Simulation summary

We ran r²SCAN on Er2Rh12Ge7 in No. 174 and found that its rms Fermi velocity is 2.88 10⁵ m/s, its ωp (E ∥ a) is 1.55 eV, its ωp,b is 1.55 eV and its c-axis plasma frequency is 2.89 eV. Experiment gives CdTe (F-43m) a volume of 34.01 Å³/atom (diffraction). When rock-salt CdTe is calculated with r2SCAN+rVV10, the cell volume per atom is 27.7 Å3/atom.